Computed values

| compound | space group | system | functional | remark | result | observed |
|---|---|---|---|---|---|---|
| Al3Ga2BN6 | P3m1 | - | PET-OMAD-S (machine-learned potential) | - | lowest ω_opt(Γ) (< 0 if imaginary) 94.41 cm^-1 | - |
| Ti2ZrBa3O9 | Cmm2 | - | DFT-r2SCAN | doubtful | hole effective mass (harmonic mean over directions) 1.343 m₀ | - |
| fluorite-type Al2Cu | Fm-3m | at 20 GPa | PBE+D3 | - | average DOS within approximately ±0.2 eV of the Fermi level 0.259 states/eV per atom; average band velocity magnitude at EF 11.65 10⁵ m/s | - |
| ZrPb4O6 | R-3c | - | DFT-PBE | doubtful: it includes the strain energy of another functional's geometry | formation enthalpy -1.52 eV atom⁻¹ | - |
| B2 AlIr | - | at 8 GPa | DFT-PBE | - | average DOS within approximately ±0.2 eV of the Fermi level 0.230 states/eV per atom; average band velocity magnitude at EF 3.967 10⁵ m/s | - |
| AlGaAg2S4 | Fmm2 | - | DFT-PBEsol | doubtful: it includes the strain energy of another functional's geometry | total energy with respect to the I-4-ordered phase 31.49 meV atom⁻¹ | - |
| In2BiYO6 | P-3m1 | +4.5% biaxial strain in the (0001) plane | DFT-PBEsol | - | cell parameter a 3.836 Å; c-axis length 11.83 Å; ρ 6.868 g/cm³; average nearest-neighbour interatomic distance 2.156 Å; shortest In–neighbor distance in the first coordination shell 2.048 Å; longest In–X distance (X = first-shell neighbor) 2.215 Å | - |
| Ta2LiKO6 | R3 | - | DFT (LDA) | - | CBM effective mass 0.91 m₀ | - |
| CoScO3 | P4mm | at 3 GPa | PW91 | - | average DOS within approximately ±0.2 eV of the Fermi level 0.482 states/eV per atom; spin polarisation in the vicinity of the Fermi level -51.01 %; maximum site-projected spin moment 1.544 μB | - |
| wurtzite HgTe | P63mc | - | DFT (LDA) | - | lowest ω_opt(Γ) (< 0 if imaginary) 17.13 cm^-1 | - |
| CoLi2F5 | C2/c | - | DFT-r2SCAN | - | total magnetic moment per atom 0.00 Bohr magnetons per atom | - |
| LiPbTiH6 | F-43m | - | PET-OMat-S (machine-learned potential) | - | lowest ω_opt(Γ) (< 0 if imaginary) -273.1 cm^-1 | - |
| Mo3Ag | P4/mmm | - | DFT-PBEsol | - | average DOS within approximately ±0.2 eV of the Fermi level 0.924 states/eV per atom; isotropic shear modulus μ (Hill approximation) 69.82 GPa; Young's modulus (Voigt–Reuss–Hill average) 188.3 GPa; second-order elastic constant C11 257.9 GPa; second-order elastic constant C12 189.4 GPa; second-order elastic constant C13 179.2 GPa | - |
| MgCs3Cl5 | I4/mcm | - | DFT-PBEsol | - | ρ 3.261 g/cm³; average nearest-neighbour interatomic distance 2.829 Å; cell parameter a 9.103 Å; c-axis length 14.76 Å; mean distance d_avg of the 4 nearest atoms from the Mg site 2.321 Å | - |
| Ta3VS10 | P4mm | - | DFT-PBE | - | formation enthalpy -0.49 eV atom⁻¹ | - |
| ordered Ta0.5Nb0.5W | P2/m | - | DFT-PBE | - | cell parameter a 2.811 Å; lattice constant b 4.570 Å; c-axis length 5.365 Å; ρ 15.68 g/cm³; average nearest-neighbour interatomic distance 2.797 Å; lattice angle β of the conventional cell 99.72 ° | - |
| SnGeSiN4 | I212121 | - | PET-OMAD-S (machine-learned potential) | - | isotropic shear modulus μ (Hill approximation) 76.14 GPa; Young's modulus (Voigt–Reuss–Hill average) 199.2 GPa; Poisson's ratio (Hill) 0.308; Vickers hardness HV from an empirical formula 11.50 GPa; polycrystalline longitudinal sound velocity 7.049 km s⁻¹; transverse elastic wave velocity in the polycrystal 3.714 km s⁻¹ | - |
| ordered Sn0.5Ge0.5 | P63mc | - | DFT-PBE | - | energy per atom referenced to the P3m1 structure -29.21 meV atom⁻¹ | - |
| Cu2InGaS4 | I-4 | - | PET-MAD-S 1.6 (machine-learned potential) | - | V/N 19.9 Å^3/atom | - |
| ordered PbCl0.4Br1.6 | P4/n | - | DFT-r2SCAN | doubtful | CBM effective mass 0.97 m₀ | - |
| Co2CaO4 | Fd-3m | - | MS2 | doubtful: it includes the strain energy of another functional's geometry | formation enthalpy -2.00 eV atom⁻¹ | - |
| Ni2NH | P-4m2 | at 8 GPa | DFT-PBE | - | V/N 8.1 Å^3/atom | - |
| SiO2 | Fd-3m | -1.2% uniaxial strain along [111] | DFT (LDA) | - | V/N 16.9 Å^3/atom | unstrained SiO2 (Fd-3m): volume 15.04 Å³/atom (diffraction) |
| CoMgPt2O4 | P2/m | - | DFT-PBEsol | doubtful: the average over energy may be far from the value at the Fermi level itself, and can even change the other way | average DOS within approximately ±0.2 eV of the Fermi level 0.596 states/eV per atom | - |
| Sn2WFe | P21 | +0.8% biaxial strain in the (010) plane | DFT-PBE | - | V/N 18.3 Å^3/atom | - |
| GeSi2 | I-4m2 | -1% uniaxial strain along [001] | PET-OMAD-S (machine-learned potential) | without LO-TO splitting | maximum zone-center phonon frequency (no LO-TO splitting) 477 cm^-1 | - |
| WHfLi2O6 | R3 | - | PET-OMat-S+D3(BJ) (machine-learned potential) | - | V/N 10.7 Å^3/atom | - |
| Ta5Ti2C6Si | R3m | on the lattice of Ta5V2C6Si | DFT-PBEsol | - | average DOS within approximately ±0.4 eV of the Fermi level 0.388 states/eV per atom | - |
| SnSi3C4 | P-43m | -0.8% uniaxial strain along [111] | DFT (LDA) | - | cell parameter a 4.483 Å; ρ 4.626 g/cm³; average nearest-neighbour interatomic distance 1.916 Å; shortest Sn–neighbor distance in the first coordination shell 2.082 Å; longest Sn–X distance (X = first-shell neighbor) 2.087 Å; average strain perpendicular to the loading direction 0.112 % | - |
| Ca2SnGeF8 | P4mm | on the lattice of Sr2SnGeF8 | r²SCAN+rVV10 | - | calculated band-gap energy 4.35 eV | - |
| Na3PS4 | P-421c | at 1.5 GPa | HSE06@PBE | - | calculated band-gap energy 3.14 eV | Na3PS4 (P-421c) at ambient pressure: band gap 4.05 eV (powder, UV-vis diffuse reflectance) |
| MnO | R-3m | - | DFT-PBE | - | V/N 10.9 Å^3/atom | MnO (Fm-3m): volume 10.97 Å³/atom (diffraction) |